Calculated properties

Ca5Pb2GaBr16 (Cm, monoclinic) by HSEsol => volume 34.3 Å³ per atom
NaCu7Ga8O16 (C2/m, monoclinic) by r²SCANh => volume 11.0 Å³ per atom
Lu2Se2S (Immm, orthorhombic) by rev-vdW-DF2 => volume 25.5 Å³ per atom
NdSbO4 (P21/c, monoclinic) by r²SCAN => volume 13.3 Å³ per atom
PrLu31O32(O2)16 (Cm) by r²SCAN => volume 12.2 Å³ per atom
SrMg8Cd3S12 (P1, triclinic) by r²SCANh => volume 24.1 Å³ per atom
CsBO2 (R-3c, rhombohedral) by r²SCAN => volume 18.9 Å³ per atom; vs experiment: volume = 18.71 Å³/atom (diffraction)
Li2LaCu9 (P4/mbm, tetragonal) by r²SCAN => volume 14.1 Å³ per atom